According to r²SCAN+rVV10, In3B3N4As2 (Amm2, #38) has a volume of 16.5 Å³/atom. At the LDA level, Cd3HgS2Te2 (Pm, #6) shows a volume of 27.9 Å³/atom. According to HSE06, TaWAl10 (P312, #149) has a volume of 15.6 Å³/atom. According to r²SCAN+D3(BJ), Hf2ZrS3Se3 (Cm) has a volume of 23.9 Å³/atom. According to r2SCAN, Hf2ZrFe4Ge4 (Immm, #71) (remark: doubtful) has a volume of 15.5 Å³/atom. At the PET-OMAD-S (machine-learned potential) level, ZnGeP2 (R3m, #160) shows a volume of 19.8 Å³/atom. In the lab, ZnGeP2 (I-42d) shows a volume of 20.05 Å³/atom (diffraction). According to r²SCAN+rVV10, In2B2P3As (P3m1, #156) has a volume of 17.9 Å³/atom. At the PET-OMAD-S (machine-learned potential) level, B6P5Sb (Cm, #8) shows a volume of 12.5 Å³/atom.